Lu-Fe-Bi compound Lu$_6$FeBi$_2$ (space group P$\bar{6}$2m, hexagonal) by r2SCAN+rVV10 => volume 25.6 Å³ per atom
Cu$_2$NiTeO$_6$ (space group I2$_1$2$_1$2$_1$, orthorhombic) by r2SCAN+U => volume 10.9 Å³ per atom
Y-Au compound Y$_5$Au$_2$ (space group C2/c, monoclinic) by r2SCAN meta-GGA => volume 28.3 Å³ per atom
Sb$_3$O$_3$Se (space group R$\bar{3}$, rhombohedral) by r2SCAN meta-GGA => volume 19.9 Å³ per atom
calcium magnesium antimonide CaMgSb$_2$ (space group Pnma, orthorhombic) by r2SCAN meta-GGA => volume 28.0 Å³ per atom
GaGe2As (space group I-42d) by r2SCAN+rVV10 => volume 22.9 Å³ per atom
calcium titanium oxide Ca$_6$TiO$_8$ (space group Fm$\bar{3}$m, cubic) by r2SCAN+rVV10 => volume 13.8 Å³ per atom
copper titanium vanadium sulfide CuTiVS$_4$ (space group Pmma, orthorhombic) by r2SCAN meta-GGA => volume 17.5 Å³ per atom
hafnium zirconium selenide HfZr$_2$Se$_6$ (space group P$\bar{3}$m1, trigonal) by rev-vdW-DF2 => volume 25.1 Å³ per atom
Ba$_3$Si$_2$As$_4$ (space group C2/c, monoclinic) by r2SCAN+rVV10 => volume 30.2 Å³ per atom [lab value: volume 30.00 Å³/atom (diffraction)]
CdI2-type iridium ditelluride by vdW-DF3-opt2 => volume 24.4 Å³ per atom [lab value: IrTe2 (C2): volume 23.77 Å³/atom (100 K, diffraction)]
Ta2O5 (space group C2) by r2SCAN meta-GGA => volume 11.2 Å³ per atom [lab value: Ta2O5 (Pmmm): volume 12.73 Å³/atom (diffraction)]